[PBEsol] Cu₂GaAlS₄ in I4̄2m: lowest zone-center optical phonon frequency (negative if imaginary) = 88.93 cm-1
[PBEsol] CoIrGe2 in Pmn21: DOS near EF (about ±0.2 eV) = 0.778 states/eV per atom
[PBEsol] CaO₃ in Aea2: εs = 9
[r2SCAN] Zn₃Si in P6₃/mmc: average volume per atom = 15 Å³ per atom
[r2SCAN] ZrTi₃N₂S₂ in P3m1: average volume per atom = 13 Å³ per atom
[r2SCAN] Mg₂PbGeN₄ in Pmn2₁ (remark: doubtful): εs = 11
[PET-OMat-S (machine-learned potential)] Ti₃Pt₂Ga in P4/mmm: second-order elastic constant C44 = 100.5 GPa, Poisson's ratio (Hill) = 0.290, polycrystalline longitudinal elastic wave velocity vl = 4.914 km/s, polycrystalline transverse sound velocity = 2.671 km/s, elastic-constant Debye temperature TD = 355.1 K
[MACE-MPA-0 (machine-learned potential)] Ag2CaSrCl6 in R3: average volume per atom = 28 Å³ per atom
[r2SCAN] Nb₂Rh₂BiSb in P4̄m2 (remark: doubtful): DOS near EF (about ±0.4 eV) = 0.737 states/eV per atom, largest on-site spin moment = 1.226 Bohr magnetons
[HSE06] BN in P6̄m2 (remark: doubtful: it includes the strain energy of another functional's geometry): enthalpy of formation = -1.3 eV atom⁻¹; vs measured: BN (phase not stated): formation enthalpy = -60.7 kcal/mol (powder, 298 K, combustion calorimetry)
[LDA] HfNbRuN3 in P312: DOS near EF (about ±0.4 eV) = 0.554 states/eV per atom
[HISS] SbGa₂Al₃As₆ in P3m1 (remark: doubtful: the gap is so narrow that the bands may be inverted): harmonic mean of the directional hole effective masses = 0.592 m₀
[TASK] Y₂SiMoO₈ in I4̄, +2.4% biaxial strain parallel to (001): calculated smallest valence-to-conduction band gap at the same k-point = 2.909 eV
[r2SCAN] Hf₂Nb₂CN₃ in Cmmm: DOS near EF (about ±0.2 eV) = 0.303 states/eV per atom
[PET-OMat-S (machine-learned potential)] MnZn₃Te₄ in P4̄2m: enthalpy of formation = -0.4 eV atom⁻¹
[BEEF-vdW] wurtzite CdSe in P6₃mc, ε_[11̄00] = +1%, uniaxial: average volume per atom = 31 Å³ per atom; vs measured: unstrained CdSe (P63mc): volume = 28.05 Å³/atom (diffraction)